At the HSE06 with spin-orbit coupling level, Cd4Te3S (space group Pmm2) shows a calculated energy band gap of 1.14 eV.
At the r2SCAN+rVV10 level, hexagonal CaNi₃AgB (space group P6/mmm) shows a cell volume per atom of 13.4 A^3/atom.
Measurements on CuCrO2 (R-3m) find a formation enthalpy of -670.8 kJ/mol, or -1.738 eV/atom (delafossite 3R, powder, 298 K, third-law analysis of literature emf data with measured heat capacity). At the r2SCAN+U level, 3R-cuprous chromite shows a heat of formation of -1.76 eV per atom.
At the r2SCAN+rVV10 level, cubic beryllium arsenide (space group Ia3̄) shows a heat of formation of -0.14 eV per atom.
At the r2SCANh level, orthorhombic CuGeON (space group Pmc2₁) shows a magnetic moment of 0.00 Bohr magnetons per atom.
At the r2SCAN+D4 level, monoclinic GeSbSe (space group C2/m) shows a cell volume per atom of 28.6 A^3/atom.
At the r²SCAN level, ZnInAlO4 (space group R3m) shows a shear modulus G of 69 GPa and a Young's modulus (Y) of 185 GPa.
According to r2SCAN+rVV10, a (100)-oriented surface of tetragonal Ca₂LaGeN (space group P4/mmm) has a γ_surf of 1.11 J m⁻².
At the r²SCAN level, Hf36GaSn18P17 (space group P-3m1) shows a calculated density of 10.28 g/cm³, an energy relative to the most stable decomposition products of 65 meV atom⁻¹, a cohesive energy of 5.69 eV per atom and a N(E_F) of 0.66 per eV per atom.
At the r2SCAN+rVV10 level, a (010)-oriented surface of triclinic VSe₅ (space group P1̄) shows an IP of 4.88 eV.
At the HSE06+D3 level, tetragonal Mg₄Te₃S (space group I4̄2m) shows a heat of formation of -1.11 eV per atom.
At the r²SCAN level, a (010)-oriented surface of orthorhombic Nb₅Sn (space group Cmmm) shows a γ_surf of 1.79 J m⁻².
At the r²SCAN level, the (10-12) surface of Fe3Al2Ge (space group P63/mmc) shows a WF of 4.15 eV.
At the the study of adsorption in HSE06+D4 (starting from r2SCAN's structures) level, a (101̄4)-oriented surface of rhombohedral Ti₁₆C₅N₃ (space group R3̄m) (remark: on one of two sides that nearly tie) shows a nitrogen adsorption energy E_ads at the HSE06-D4 level of -4.30 eV.
At the PBEsol level, tetragonal ZrNbSb (space group I4/mmm) shows a heat of formation of -0.58 eV per atom.
At the r2SCAN+rVV10 level, a (111̄)-oriented surface of monoclinic LaCuTeS (space group P2₁/c) shows a γ_surf of 0.67 J m⁻².
According to r2SCANh, orthorhombic Hf₇Sn₈SiO₃₂ (space group Fmmm) has a calculated band gap in the presence of spin-orbit coupling of 3.97 eV, a calculated density of 7.94 g/cm³ and an energy relative to the most stable decomposition products of 70 meV atom⁻¹.
At the r2SCAN+U level, a neutral Mn vacancy defect in monoclinic Na₂MnGeO₄ (space group Pc) shows a change in net magnetic moment per vacancy of 3 μB.
According to r²SCAN, NiRh2S4 (space group Fd-3m) has a cell volume per atom of 16.2 A^3/atom.
According to r²SCAN, GdNiGe3 (space group Cmmm) has a γ (most stable face and termination) of 0.96 J m⁻² and a work function of the most stable termination of the lowest-energy surface of 4.07 eV.
At the r²SCAN level, monoclinic La₇Ga₁₆MoO₃₆ (space group Cm) (remark: the magnetic order is undecided) shows a magnetic moment of 0.05 Bohr magnetons per atom.
According to r²SCAN, a (001)-oriented surface of monoclinic Mg₄PdAl₃Cr₄S₁₆ (space group P2/m) has a γ_surf of 0.74 J m⁻².
According to r2SCAN+rVV10, Zr5CuSb3 (space group P63/mcm) has a heat of formation of -0.80 eV per atom.
According to r2SCAN+rVV10, a (0001)-oriented surface of silver subfluoride (Ag₂F) has a WF of 6.75 eV.
At the r2SCAN+U level, orthorhombic lutetium chromite (space group Pnma) shows an OER overpotential of 0.58 V, a free energy change from *OH to *O of 1.66 eV, a ΔG_OH* of 0.05 eV and an absolute deviation of ΔG_O − ΔG_OH from 1.6 eV of 0.06 eV.
At the r²SCAN level, triclinic Gd₂B₄O₉ (space group P1̄) shows a heat of formation of -3.07 eV per atom.
According to r²SCAN, monoclinic Cu₁₆NiFe₇Sn₈Se₃₂ (space group Cm) has a B_0 of 64 GPa.
At the r²SCAN level, a (100)-oriented surface of orthorhombic MgZnGe (space group Pnma) (remark: on (100), C next to Mg, H to Ge and Mg) shows an E_a(CH₄* dissociation, r2SCAN) of 1.46 eV, a kinetic barrier to dissociative adsorption of CH₄ gas with the r2SCAN meta-GGA of 1.368 eV and a r2SCAN TS energy for CH₄ dissociation relative to the gas-phase molecule and clean surface of 1.37 eV.
According to r²SCAN, a (010)-oriented surface of orthorhombic CaMgAl (space group Imma) has a γ_surf of 0.87 J m⁻².
At the RPBE level, a (100)-oriented surface of ullmannite-type NiSbSe shows an energy of nitrogen adsorption with the revised Perdew–Burke–Ernzerhof (RPBE) functional of 1.71 eV.
At the r²SCAN level, orthorhombic Hf₂₃TiN₁₂ (space group Pmm2) shows a heat of formation of -1.35 eV per atom.
According to r2SCAN+U+rVV10, a (011̄1)-oriented surface of trigonal K₃V₃O₈ (space group P3̄m1) (remark: perhaps lowered by a distortion) has a γ_surf of 0.74 J m⁻².